DFT results

GaAgMg₂Te₃Se (Cm), ordered Cm structure with 67% unlike-atom pairs | HSE06 | unit-cell edge length a 8.943 Å | lattice constant b 8.968 Å | lattice parameter c 7.508 Å | crystal density 4.681 g/cm^3 | mean NN distance 2.584 Å
Cu₃CrTe₄ (P4̄3m) | PBEsol | unit-cell edge length a 5.809 Å | crystal density 6.378 g/cm^3 | mean NN distance 2.527 Å
La2ZnIrO6 (P21/c), at 7.5 GPa | r2SCAN | unit-cell edge length a 5.543 Å | lattice constant b 5.625 Å | lattice parameter c 9.542 Å | crystal density 8.627 g/cm^3 | mean NN distance 2.082 Å | minimum distance from La to its nearest neighbors 2.377 Å [lab value: La2ZnIrO6 (P21/c): a = 5.599, b = 5.682 Å (300 K, powder XRD, on the paper's own axes)]
LuFeNO (P4/mmm), spins parallel | PBEsol | unit-cell edge length a 3.259 Å | lattice parameter c 4.288 Å | crystal density 9.508 g/cm^3 | mean NN distance 2.144 Å
Au2InPd7Sn2 (Cm), at 5 GPa | r2SCAN | unit-cell edge length a 5.912 Å | lattice constant b 9.065 Å | lattice parameter c 7.403 Å | crystal density 12.73 g/cm^3 | mean NN distance 2.745 Å | minimum distance from In to its nearest neighbors 2.721 Å
Hf₃S₄SeTe (P3m1) | r²SCAN+D3(BJ) | unit-cell edge length a 3.683 Å | lattice parameter c 18.32 Å | crystal density 6.717 g/cm^3 | mean NN distance 2.600 Å | minimum distance from Te to its nearest neighbors 2.858 Å | longest Te–X distance (X = first-shell neighbor) 2.858 Å
Ag₂CaGeS₄ (I4̄2m), under uniaxial strain of -1.5% in the [001] direction | HSE06 | unit-cell edge length a 7.020 Å | lattice parameter c 7.065 Å | crystal density 4.356 g/cm^3 | mean NN distance 2.396 Å | minimum distance from S to its nearest neighbors 2.211 Å | longest S–X distance (X = first-shell neighbor) 2.211 Å
In₂Ca₃O₆ (I4/mmm), under 12 GPa pressure | r2SCAN | unit-cell edge length a 3.968 Å | lattice parameter c 18.67 Å | crystal density 5.038 g/cm^3 | mean NN distance 2.074 Å | minimum distance from O to its nearest neighbors 2.017 Å | longest O–X distance (X = first-shell neighbor) 2.102 Å
Sn₂Au₃Ni₃ (Pm), under biaxial strain of +1.6% in the (001) plane | r2SCAN | unit-cell edge length a 5.612 Å | lattice constant b 4.285 Å | crystal density 13.19 g/cm^3 | ε⊥ (normal to the (001) plane) -2.594 %
C₆H₁₀INO₂ (P1̄), under 2 GPa pressure | r²SCAN+D3(BJ) | unit-cell edge length a 5.495 Å | lattice constant b 6.225 Å | lattice parameter c 11.52 Å | crystal density 2.400 g/cm^3 | mean NN distance 1.181 Å | minimum distance from N to its nearest neighbors 1.022 Å [lab value: C6H10INO2 (P-1): a = 6.165, b = 6.762, c = 11.761 Å (single crystal, 293 K, single-crystal X-ray diffraction, on the paper's own axes)]
AlGa₆La (P4/mmm) | r2SCAN | unit-cell edge length a 4.668 Å | lattice parameter c 7.321 Å | crystal density 6.082 g/cm^3 | mean NN distance 2.652 Å | minimum distance from Al to its nearest neighbors 2.669 Å | longest Al–X distance (X = first-shell neighbor) 2.669 Å
C₁₀H₄F₃NO₂S (P2₁/c), under 4 GPa pressure | r²SCAN+D3(BJ) | unit-cell edge length a 5.661 Å | lattice constant b 20.97 Å | lattice parameter c 8.123 Å | crystal density 2.226 g/cm^3 | mean NN distance 1.263 Å | minimum distance from F to its nearest neighbors 1.343 Å [lab value: C10H4F3NO2S (P21/c): a = 6.012 Å (single crystal, 120 K, single-crystal X-ray diffraction, on the paper's own axes)]
C₂₀H₁₆Br₄FeS₈Se₈ (P1̄), under uniaxial strain of -1% in the [010] direction | rVV10 | unit-cell edge length a 6.633 Å | lattice constant b 8.041 Å | lattice parameter c 33.34 Å | crystal density 2.848 g/cm^3 | mean NN distance 1.474 Å | minimum distance from H to its nearest neighbors 1.091 Å
TaNb2VO10 (Cm), at 6 GPa | r2SCAN | unit-cell edge length a 7.473 Å | lattice constant b 7.369 Å | lattice parameter c 6.944 Å | crystal density 5.535 g/cm^3 | mean NN distance 1.847 Å | minimum distance from Nb to its nearest neighbors 1.885 Å
LuNb2Al4 (I4/mmm), +1% biaxial strain in the (001) plane | r2SCAN | unit-cell edge length a 6.895 Å | lattice parameter c 5.417 Å | crystal density 6.045 g/cm^3 | mean NN distance 2.732 Å | minimum distance from Lu to its nearest neighbors 2.979 Å | longest Lu–X distance (X = first-shell neighbor) 3.704 Å
ZnV2O4 (I41/amd), +2% biaxial strain in the (001) plane | PBEsol | unit-cell edge length a 5.965 Å | lattice parameter c 8.189 Å | crystal density 5.271 g/cm^3 | mean NN distance 1.968 Å | minimum distance from V to its nearest neighbors 2.011 Å | longest V–X distance (X = first-shell neighbor) 2.011 Å [lab value: unstrained ZnV2O4 (Fd-3m): density = 5100 kg/m³, or 5.1 g/cm³; unstrained ZnV2O4 (I41/amd): a = 5.953, c = 8.374 Å (1.8 K, neutron powder diffraction)]
TiMoCo6 (P-6m2), -2% biaxial strain in the (0001) plane | r2SCAN | unit-cell edge length a 4.937 Å | lattice parameter c 4.103 Å | crystal density 9.534 g/cm^3 | mean NN distance 2.399 Å | minimum distance from Mo to its nearest neighbors 2.469 Å | longest Mo–X distance (X = first-shell neighbor) 2.525 Å
Pt₄Co (I4/mmm), non-spin-polarized | PBEsol | unit-cell edge length a 2.725 Å | lattice parameter c 18.88 Å | crystal density 19.87 g/cm^3 | mean NN distance 2.627 Å
FeAuSb4 (P2/m), +1.5% biaxial strain in the (001) plane | r2SCAN | unit-cell edge length a 5.459 Å | lattice constant b 3.974 Å | lattice parameter c 6.489 Å | crystal density 8.728 g/cm^3 | mean NN distance 2.553 Å | minimum distance from Fe to its nearest neighbors 2.451 Å
PdNiCo₁₀Mn₈ (I4/mmm), under 2.5 GPa pressure | PBEsol | unit-cell edge length a 3.937 Å | lattice parameter c 28.45 Å | crystal density 8.991 g/cm^3 | mean NN distance 2.405 Å | minimum distance from Co to its nearest neighbors 2.357 Å | longest Co–X distance (X = first-shell neighbor) 2.807 Å
CeGa (Cmcm), -2% biaxial strain in the (001) plane | PBEsol | unit-cell edge length a 4.203 Å | lattice constant b 10.81 Å | lattice parameter c 4.132 Å | crystal density 7.426 g/cm^3 | mean NN distance 2.804 Å | minimum distance from Ga to its nearest neighbors 2.573 Å [lab value: CeGa (Cmcm): a = 4.473, b = 11.339, c = 4.201 Å (on the paper's own axes)]
anti-CdI2-type Ta₂C | r2SCAN | unit-cell edge length a 3.110 Å | lattice parameter c 4.943 Å | crystal density 15.00 g/cm^3 | mean NN distance 2.190 Å [lab value: a = 3.106, c = 4.946 Å (293 K, diffraction), density = 15.1 g/cm³ (298 K)]
TaAgO₃ (C2/m) | r2SCAN | unit-cell edge length a 10.35 Å | lattice constant b 3.794 Å | lattice parameter c 6.901 Å | crystal density 8.409 g/cm^3 | mean NN distance 1.983 Å | conventional unit cell angle β 101.1 degrees [lab value: TaAgO3 (perovskite type): density = 9.244 g/cm³ (X-ray cell volume)]
Sn₃Pb₃Se₂Te₄ (C2/m) | PBEsol | unit-cell edge length a 19.31 Å | lattice constant b 4.420 Å | lattice parameter c 8.852 Å | crystal density 7.444 g/cm^3 | mean NN distance 3.064 Å | conventional unit cell angle β 103.6 degrees